DFT results

PaPuGa6 in P-6m2 by DFT (r2SCAN) → energy of formation -0.4 eV/atom
RbPuV2O8 in No. 12 by DFT (r2SCAN) → energy of formation -2.7 eV/atom
KTeOF3 in No. 4 by DFT (r2SCAN) → energy of formation -2.2 eV/atom
VO(PO4) in No. 14 by DFT (r2SCAN) → energy of formation -2.4 eV/atom; vs lab value: VO(PO4) (phase not stated): formation enthalpy = -1658.5 kJ/mol (298 K)
Y2Rh2Sn in No. 71 by DFT (r2SCAN) → energy of formation -0.9 eV/atom
Tl2BaNp3O12 in R-3m by DFT (r2SCAN) → energy of formation -2.6 eV/atom
Ca2Fe(BO3)2 in No. 12 by r2SCAN+U → energy of formation -2.8 eV/atom
Pt5InSb in No. 123 by DFT (r2SCAN) → energy of formation -0.4 eV/atom
Ca8PdAu5 in No. 82 by DFT (r2SCAN) → energy of formation -0.7 eV/atom
Na5RuO5 in No. 12 by DFT (r2SCAN) → energy of formation -1.5 eV/atom
HfSe2IBr in No. 2 by r2SCAN+rVV10 → energy of formation -1.1 eV/atom
K2CrOF5 in No. 63 by r2SCAN+U → energy of formation -2.7 eV/atom
KTl3In2Br6 in C2/m by r2SCAN+rVV10 → energy of formation -1.0 eV/atom
Y2Ru3Si in No. 166 by DFT (r2SCAN) → energy of formation -0.5 eV/atom
CsI3 in No. 62 by r2SCAN+rVV10 → energy of formation -1.0 eV/atom; vs lab value: formation enthalpy = -361.9 kJ/mol (298.15 K, National Bureau of Standards evaluation of measurements)
monoclinic Ag2CO3 by DFT (r2SCAN) → energy of formation -0.8 eV/atom; vs lab value: formation enthalpy = -505.8 kJ/mol (powder, 298 K, standard thermochemical value)
CsMn2PuBr8 in No. 148 by r2SCAN+U+rVV10 → energy of formation -1.6 eV/atom
CaHfWO6 in No. 163 by DFT (r2SCAN) → energy of formation -3.1 eV/atom
MnCoGe in Ima2 by DFT (r2SCAN) → energy of formation -0.2 eV/atom
La2RhPd2 in No. 38 by DFT (r2SCAN) → energy of formation -0.8 eV/atom
Sr2ZrTcO6 in No. 123 by DFT (r2SCAN) → energy of formation -3.0 eV/atom
C9H20Br4ClN in No. 82 by r2SCAN+rVV10 → energy of formation -0.2 eV/atom
TiTa2Nb5 in I4/mmm by DFT (r2SCAN) → energy of formation 0.0 eV/atom
Fe9Ge in C2/m by DFT (r2SCAN) → energy of formation -0.1 eV/atom
NaY3F10 in No. 225 by DFT (r2SCAN) → energy of formation -4.2 eV/atom
Pu2Au3Al4Si2 in No. 65 by DFT (r2SCAN) → energy of formation -0.6 eV/atom
Sr3Ag8Zn3 in No. 12 by DFT (r2SCAN) → energy of formation -0.2 eV/atom
CaFeZr2N4 in No. 63 by DFT (r2SCAN) → energy of formation -1.4 eV/atom
Rb2HoYO4 in No. 164 by DFT (r2SCAN) → energy of formation -3.0 eV/atom
BaPt6Al12 in No. 166 by DFT (r2SCAN) → energy of formation -0.9 eV/atom
BaMg2Bi2 in No. 70 by r2SCAN+rVV10 → energy of formation -0.7 eV/atom
TiNb2Al2 in No. 127 by DFT (r2SCAN) → energy of formation -0.3 eV/atom